Calculated properties

crystal; symmetry; system; theory; remark; IP [eV]; lab value
In2GaAs3(100) slab; I-4m2; slab thickness = 6.2 Å; rev-vdW-DF2; -; 4.97; -
1T-tin(IV) selenide; -; nanosheet, 4 layers thick; r2SCAN+rVV10; -; 6.19; -
CaMgGe; F-43m; (110) surface, 4.8 Å film; HSE06@PBE; -; 3.46; -
SnSiO4; Cmmm; (010) surface, 9.8 Å film; HSE06@PBE; -; 8.33; -
SnSi2Ge3(11-20) slab; P3m1; film thickness: 6.1 Å, termination: H; DFT (PBE); -; 4.60; -
hexagonal yttria(11-20) slab; P-3m1; slab thickness = 5.5 Å; r2SCAN+D3(BJ)-ATM; -; 3.96; -
CsCl-type potassium chloride(110) slab; -; slab thickness = 16.3 Å; HSE06@PBE; -; 6.57; KCl (phase not stated): ionisation energy 8.6 eV (valence band below vacuum level, electron absorption)
monoclinic As2Se3; P21/c; sheet, 3 layers; r2SCAN+rVV10; -; 5.58; -
GaAl5N6(10-10) slab; P31m; slab thickness = 4.7 Å; PBE0@PBE; -; 6.66; -
TiSiC2(10-10) slab; P63mc; slab thickness = 8.4 Å; DFT-LDA; -; 5.16; -
wurtzite ZnO; P63mc; (10-10) surface, 5.7 Å film; PBE+D3(BJ); -; 5.84; ionisation energy 7.82 eV ((10-10) face)
InGaAlAs3(100) slab; Imm2; slab thickness = 8.2 Å; DFT (PBEsol); -; 5.01; -
monoclinic hafnia(001) slab; -; slab thickness = 7.8 Å; HSE06 hybrid DFT; -; 8.30; -
WMoS2Se2; Cm; sheet, 2 layers; r2SCAN+D3(BJ); doubtful; 5.39; -
gallium antimonide; -; (110)-oriented film, thickness ~11 Å, Bi replacing the outermost Sb atoms; SCAN; -; 4.30; -
PbSiGe2(11-20) slab; P3m1; slab thickness = 4.2 Å; r2SCAN meta-GGA; -; 5.01; -